Computed values

[RPBE] (110) ordered Zr0.5Ti0.5Si2 surface (F222), 8.6 Å thick film: electron work function = 3.83 eV
[WC] HfTa2Si6 (C222), (001) surface, 19.9 Å film: electron work function = 4.06 eV
[PBE] (001) TiN surface, 12.6 Å thick film: electron work function = 2.84 eV [observed: TiN (Fm-3m): work function 4.7 eV]
[revPBE] (10-11) trigonal Te surface (P3121), 5.3 Å thick film: electron work function = 4.97 eV [observed: Te (hexagonal, P3121): work function 4.95 eV]
[RPBE] HfSTe, Bi_Te defect in a sheet, 8.33% Bi-doped (remark: doubtful): electron work function = 4.67 eV
[AM05] (001) CaBi2 surface (Cmcm), 4.5 Å thick film: electron work function = 3.47 eV
[PBE] AuGaAl (R-3m), (11-20) surface, 4.3 Å film: electron work function = 4.34 eV
[PBE] NbMoN2 (P-6m2), (11-20) surface, 8.8 Å film: electron work function = 4.11 eV
[rev-vdW-DF2] Td-WTe2, two-dimensional crystal, 3L: electron work function = 4.43 eV [observed: WTe2 (Pmn21): work function 4.9 eV ((001) face, laser ARPES)]
[r²SCAN+D3(BJ)] TiSnSSe3 (Pm), two-dimensional crystal, 1-layer slab (remark: doubtful): electron work function = 5.94 eV
[PW91] In2Ga (Fmmm), (010) surface, 4.8 Å film: electron work function = 4.00 eV
[PBE] (100) RuIr6 surface (C2/m), 12.7 Å thick film: electron work function = 5.08 eV
[rev-vdW-DF2] CrPI (R3m), two-dimensional crystal, 4L (remark: doubtful): electron work function = 4.58 eV
[vdW-DF-C09] (110) CuAu-type NiPt surface, 7.6 Å thick film: electron work function = 5.16 eV
[PBE+SOC] rock-salt YS (Fm-3m), (001) surface, 16.6 Å film: electron work function = 2.40 eV
[PBEsol] (100) MoPtNi surface (Imm2), 4.0 Å thick film: electron work function = 4.94 eV